First-principles data

## MgCd2Zn3S6 (space group Pmm2)
DFT (r2SCAN) results
remark: without LO-TO splitting
highest-frequency Γ mode without LO–TO splitting: 399 1/cm

## TaNb3V4Al4 (space group Pmm2), -0.5% (001) biaxial strain
PET-MAD-S 1.6 (machine-learned potential) results
remark: without LO-TO splitting
highest-frequency Γ mode without LO–TO splitting: 521 1/cm

## BaAu (space group P6_3/mmc)
DFT-PBEsol results
remark: without LO-TO splitting
highest-frequency Γ mode without LO–TO splitting: 145 1/cm

## Au5Ag (space group P4/mmm), at the lattice parameters of Au5Cu
MACE-MPA-0 (machine-learned potential) results
remark: without LO-TO splitting
highest-frequency Γ mode without LO–TO splitting: 168 1/cm

## Al4Pb (space group I4/m)
DFT (r2SCAN) results
remark: without LO-TO splitting
highest-frequency Γ mode without LO–TO splitting: 271 1/cm

## TiRh2Ni (space group P4/mmm)
DFT (r2SCAN) results
remark: without LO-TO splitting
highest-frequency Γ mode without LO–TO splitting: 248 1/cm

## CsRbKSb (space group F-43m)
PET-OMat-S+D3(BJ) (machine-learned potential) results
remark: without LO-TO splitting
highest-frequency Γ mode without LO–TO splitting: 102 1/cm

## TiRuCoGa (space group F-43m), pressure: 8 GPa
DFT (r2SCAN) results
remark: without LO-TO splitting
highest-frequency Γ mode without LO–TO splitting: 282 1/cm

## Ta2GeSi3 (space group P4mm)
hybrid DFT (HSE06) results
remark: without LO-TO splitting
highest-frequency Γ mode without LO–TO splitting: 353 1/cm

## CdS (space group P4_2/mnm), -2.4% [110] uniaxial strain
r²SCAN+D4 results
remark: without LO-TO splitting
highest-frequency Γ mode without LO–TO splitting: 319 1/cm
observed: CdS (F-43m): highest zone-centre phonon = 246 cm⁻¹ (film, 4.1 nm, 100 K, in situ resonant Raman)

## Pt2AuAg3 (space group P4/mmm), pressure: 3 GPa
CHGNet 0.3.0 (machine-learned potential) results
remark: without LO-TO splitting
highest-frequency Γ mode without LO–TO splitting: 164 1/cm

## Cs3SeO4H (space group P-43m)
DFT (r2SCAN) results
remark: without LO-TO splitting
highest-frequency Γ mode without LO–TO splitting: 842 1/cm

## inverse Heusler Fe2CoSi (space group F-43m)
DFT-PBEsol results
remark: without LO-TO splitting
highest-frequency Γ mode without LO–TO splitting: 341 1/cm

## RbKBr2 (space group Fm-3m), on the lattice of RbKCl2
hybrid DFT (HSE06) results
remark: without LO-TO splitting
highest-frequency Γ mode without LO–TO splitting: 112 1/cm

## Y4Hf3ZrBi4 (space group C2/m)
DFT-PBEsol results
remark: without LO-TO splitting
highest-frequency Γ mode without LO–TO splitting: 199 1/cm

## YLuV2O8 (space group I-4m2)
hybrid DFT (HSE06) results
remark: without LO-TO splitting
highest-frequency Γ mode without LO–TO splitting: 943 1/cm